First-principles data

Formula	Space group	Case	measured	Method	Remark	Result
2H-niobium disulfide	P63/mmc	-	-	rev-vdW-DF2	-	lowest zone-center optical phonon frequency (negative if imaginary) 31.31 cm⁻¹
SrZn2O3	Immm	-	-	MACE-MPA-0 (machine-learned potential)	-	bulk modulus B 119 GPa
ScSb (scandium antimonide)	P63/mmc	at 2 GPa	ScSb (Fm-3m) at ambient pressure: volume = 25.14 Å³/atom (diffraction)	HSE06	-	atomic volume 25.1 Å³/atom
CdSc2SeTe3	P1	-	-	PBEsol	-	bulk modulus B 20 GPa
Cd2OS	P3m1	at 0.5 GPa	-	LDA	-	calculated Eg 0.00 eV
CuNbO3	C2/m	+1% biaxial strain parallel to (001)	-	MACE-MPA-0+D3(BJ) (machine-learned potential)	without LO-TO splitting	highest phonon wavenumber at q = 0 (without LO–TO splitting) 855 cm⁻¹
LiSrAs	P-6m2	-	-	PBEsol	-	bulk modulus B 41 GPa
LaAg2Sn2	I4/mmm	-	-	r2SCAN+SOC	-	N(E) within ~0.2 eV of EF 0.255 states/eV per atom
SrCaMg4Si2Sn2	Amm2	lattice fixed to that of SrCaMg4Ga2Sn2	-	PBEsol	without LO-TO splitting	highest phonon wavenumber at q = 0 (without LO–TO splitting) 299 cm⁻¹
Pt3TeS5	Cm	uniaxially strained by +3% along [010]	-	rVV10	-	calculated Eg 0.00 eV
NaLaSnO4	P4/nmm	-	-	MACE-MPA-0 (machine-learned potential)	-	lowest zone-center optical phonon frequency (negative if imaginary) -31.75 cm⁻¹
Ca2Pt3Si	R-3m	-	-	r2SCAN	-	lowest zone-center optical phonon frequency (negative if imaginary) 76.59 cm⁻¹
Hf2NiS4	Cm	-	-	AM05+U	doubtful: the gap is so narrow that the bands may be inverted	reciprocal of the direction-averaged inverse hole effective mass 0.334 m_0
Ca3BiBrCl2	P4/mmm	-	-	PBEsol	-	reciprocal of the direction-averaged inverse hole effective mass 0.299 m_0; Voigt–Reuss–Hill shear modulus 20.70 GPa; Hill-averaged Young's modulus 51.28 GPa; elastic stiffness constant C11 77.52 GPa; elastic stiffness constant C12 9.16 GPa
GaAl3As3Sb	R3m	-	-	PET-OMAD-S (machine-learned potential)	-	elastic stiffness constant C44 30.27 GPa; ν_VRH 0.266; Vickers hardness predicted by an empirical model 5.150 GPa; polycrystalline longitudinal sound velocity 5.019 km/s; shear sound speed (polycrystalline) 2.836 km/s; Debye temperature from elastic constants 324.1 K
Fr3CsPt2H4	Amm2	+3% biaxial strain in the (100) plane	-	HISS	without LO-TO splitting	highest phonon wavenumber at q = 0 (without LO–TO splitting) 1956 cm⁻¹